Simulation summary

Q: What does PET-OMAD-S+D3(BJ) (machine-learned potential) give for ordered InSe₀.₈₇₅S₀.₁₂₅ [Pm]?
A: The bulk modulus K is 35 GPa.

Task: estimate the PET-MAD-S 1.6+D3(BJ) (machine-learned potential) result for In4Ga2P3As3 [P3m1].
Answer: bulk modulus K 65 GPa

Task: estimate the GGA-PBE result for Ba1 Hf1 O6 Sr1 Ti1 [Pmmm].
Answer: bulk modulus K 163 GPa

Task: estimate the GGA-PBE result for intermetallic NbRu₃Al₂ [P-3m1].
Answer: bulk modulus K 221 GPa

Q: What does PET-OMAD-S (machine-learned potential) give for the hafnium vanadium boride HfVB₄ [Immm]?
A: The bulk modulus K is 238 GPa.

Task: estimate the GGA-PBE result for Li2Ag2SO [Immm].
Answer: bulk modulus K 46 GPa

Task: estimate the SevenNet-l3i5 (machine-learned potential) result for Sn3Ge2Si [P3m1].
Answer: bulk modulus K 55 GPa

Q: What does SevenNet-0 (machine-learned potential) give for Al4BAs5 [Imm2]?
A: The bulk modulus K is 71 GPa.

Q: What does PET-OMat-S (machine-learned potential) give for C3 Ge1 Si3 Sn1 [P3m1]?
A: The bulk modulus K is 130 GPa.

Q: What does rVV10 give for ordered GaSe₀.₇₅S₀.₂₅ [Cm]?
A: The bulk modulus K is 32 GPa.

Q: What does DFT-LDA give for C1 Ge7 [P-43m]?
A: The bulk modulus K is 89 GPa.

Q: What does MACE-MPA-0+D3(BJ) (machine-learned potential) give for ScInO3 [R3c]?
A: The bulk modulus K is 170 GPa.

Task: estimate the rigid-ion Morse (force field) result for SrTiO3 [P4/mbm].
Answer: bulk modulus K 169 GPa
Measurements on SrTiO3 (cubic perovskite, Pm-3m) find a bulk modulus of 177 GPa (298 K).

Task: estimate the PET-OMat-S (machine-learned potential) result for the iron tantalum vanadium oxide Fe₂TaVO₈ [Amm2].
Answer: bulk modulus K 80 GPa

Q: What does GGA-PBE give for As2 Ga4 P1 Sb1 [Cm]?
A: The bulk modulus K is 59 GPa.

Task: estimate the GGA-PBE result for ordered W₀.₅Mo₀.₅Si₂ [Cmmm].
Answer: bulk modulus K 212 GPa

Q: What does RPBE give for diamond cubic Si [Fd-3m]?
A: The bulk modulus K is 85 GPa.
In experiments on Si (Fd-3m), the bulk modulus is 97.8 GPa.

Q: What does MACE-MPA-0 (machine-learned potential) give for GaB3Sb3P [R3m]?
A: The bulk modulus K is 97 GPa.

Task: estimate the PET-OMAD-S (machine-learned potential) result for the titanium tin sulfide TiSnS₄ [Imma].
Answer: bulk modulus K 42 GPa

Q: What does PET-OMat-S (machine-learned potential) give for HfMn3Fe3Si5Ge [P1] (remark: not the ground state)?
A: The bulk modulus K is 161 GPa.

Q: What does PET-OMat-S (machine-learned potential) give for As1 Ga5 In1 Sb5 [Cm]?
A: The bulk modulus K is 44 GPa.

Q: What does GGA-PBE give for the sodium copper chloride NaCuCl₂ [P3m1]?
A: The bulk modulus K is 27 GPa.

Task: estimate the GGA-PBE result for Ba3 Cl4 F4 Sr1 [I4mm].
Answer: bulk modulus K 42 GPa

Task: estimate the MACE-MPA-0 (machine-learned potential) result for As1 Cu6 Sb1 Se8 [Amm2].
Answer: bulk modulus K 54 GPa

Q: What does BLYP give for the cesium rubidium platinum iodide CsRbPtI₆ [F-43m]?
A: The bulk modulus K is 12 GPa.

Task: estimate the GGA-PBEsol result for AlGa3N4 [P-43m].
Answer: bulk modulus K 192 GPa

Q: What does MACE-MPA-0 (machine-learned potential) give for RhCoNi3 [Imm2]?
A: The bulk modulus K is 216 GPa.

Q: What does GGA-PBE give for Al4 As1 P2 Sb1 [Pmm2]?
A: The bulk modulus K is 68 GPa.

Q: What does PET-OMat-S (machine-learned potential) give for the lithium copper molybdenum oxide Li₂CuMo₂O₈ [P-1]?
A: The bulk modulus K is 69 GPa.

Task: estimate the GGA-PBEsol result for Cu2GaBSe4 [I-4].
Answer: bulk modulus K 84 GPa

Q: What does MACE-MPA-0 (machine-learned potential) give for As3 La4 N1 [Pm-3m]?
A: The bulk modulus K is 68 GPa.

Task: estimate the r²SCAN+D3(BJ) result for La2AlGaO6 [C2/m].
Answer: bulk modulus K 198 GPa